Within HSE, P substituting for O in Ba2SnTiO6 [Fm-3m] (16.7% P) is found to have a theoretical widest band gap in the vicinity of the Fermi level of 0.495 eV and a theoretical E_LUMO − E_HOMO of 0.000 eV.

Within HSE, a Sn-for-Ge substitution in Ge₂N₂O [Cm, #8] (1-in-12 replacement) is found to have a theoretical widest band gap in the vicinity of the Fermi level of 4.148 eV and a theoretical E_LUMO − E_HOMO of 4.148 eV.

Within r²SCAN0, a C-for-O substitution (4-fold site) in monoclinic yttrium niobate (1-in-16 replacement) is found to have a theoretical widest band gap in the vicinity of the Fermi level of 3.392 eV, a theoretical E_LUMO − E_HOMO of 3.392 eV, a total spin moment m_s of the cell of 2 μ_B and a max. atomic spin moment m_s of 1.112 μ_B. Measurements on undoped YNbO4 (monoclinic fergusonite, C2/c) find a band gap of 4.56 eV (powder, 300 K, diffuse reflectance).

Bi2Sb4S2Te7 [P3m1] was studied in B3LYP, where its theoretical widest band gap in the vicinity of the Fermi level equals 0.842 eV and its theoretical E_LUMO − E_HOMO equals 0.842 eV.

Within HSEsol, a Li-for-Mg substitution in wurtzite magnesium telluride [P6₃mc, #186] (doped with 25% lithium) (remark: doubtful: the moment doesn't fit the electron count, so bands are partly filled on this k-mesh) is found to have a theoretical widest band gap in the vicinity of the Fermi level of 2.257 eV, a theoretical E_LUMO − E_HOMO of 0.000 eV, a total spin moment m_s of the cell of 0.622 μ_B and a max. atomic spin moment m_s of 0.338 μ_B. In the lab, undoped MgTe (β, wurtzite, P63mc) shows a band gap of 3.49 eV (direct).

Ag2ZnSnS3Te [P1] was studied in r²SCAN50, where its theoretical widest band gap in the vicinity of the Fermi level equals 3.456 eV and its theoretical E_LUMO − E_HOMO equals 3.456 eV.

Within DD-r²SCANH, a Hg-for-Tl substitution in Na₂TlInS₄ [P2/m, #10] (1-in-4 replacement) (remark: doubtful) is found to have a theoretical widest band gap in the vicinity of the Fermi level of 0.744 eV.

Within GGA-PBEsol, In substituting for Zn (site 4 of 5) in CdZn5Te6 [P3m1] (1 in 15) is found to have a theoretical widest band gap in the vicinity of the Fermi level of 0.645 eV and a theoretical E_LUMO − E_HOMO of 0.000 eV.

Within HSEsol, lithium orthoniobate [I-43m, #217] is found to have a theoretical widest band gap in the vicinity of the Fermi level of 5.465 eV and a theoretical E_LUMO − E_HOMO of 5.465 eV.

Ge substituting for As (site 6 of 6) in InGa3Al2As6 [P1] (1 in 12) was studied in HSE, where its theoretical widest band gap in the vicinity of the Fermi level equals 0.838 eV and its theoretical E_LUMO − E_HOMO equals 0.000 eV.

Within GGA-PBEsol, a neutral vacancy on the F sublattice (next to 1 Li) in Li₂CaHfF₈ [I-4, #82] (24 atoms/cell) is found to have a theoretical widest band gap in the vicinity of the Fermi level of 5.403 eV and a theoretical E_LUMO − E_HOMO of 0.790 eV.

orthorhombic copper germanate was studied in GAM (remark: not the ground state; doubtful), where its theoretical widest band gap in the vicinity of the Fermi level equals 0.337 eV. Experimentally, CuGeO3 (Pmma) has a band gap of 3.5 eV (orthorhombic chain germanate, optical absorption).

A neutral I vacancy (next to 3 K, 2 Na and 1 Tl) in K2NaTlI4 [P2/m] (32-atom cell) was studied in r²SCAN, where its theoretical widest band gap in the vicinity of the Fermi level equals 2.664 eV and its theoretical E_LUMO − E_HOMO equals 0.752 eV.

A neutral N-on-P antisite defect (site 1 of 2) in Al₆N₃P₂As [Pm, #6] (24 atoms/cell) was studied in LC-ωPBE, where its theoretical widest band gap in the vicinity of the Fermi level equals 5.190 eV and its theoretical E_LUMO − E_HOMO equals 5.190 eV.

Within LC-ωPBE, a neutral S-on-Sn antisite defect (site 2 of 2) in Hf₃Sn₂S₅Se₅ [P3m1, #156] (45 atoms/cell) is found to have a theoretical widest band gap in the vicinity of the Fermi level of 5.502 eV and a theoretical E_LUMO − E_HOMO of 5.502 eV.

Within HSE, a Ga-for-Pb substitution in scrutinyite (lead dioxide) (1-in-8 replacement) is found to have a theoretical widest band gap in the vicinity of the Fermi level of 0.554 eV, a theoretical E_LUMO − E_HOMO of 0.554 eV, a total spin moment m_s of the cell of 1 μ_B and a max. atomic spin moment m_s of 0.501 μ_B. When undoped PbO2 (β, P42/mnm) is measured, the optical gap is 1.7 eV.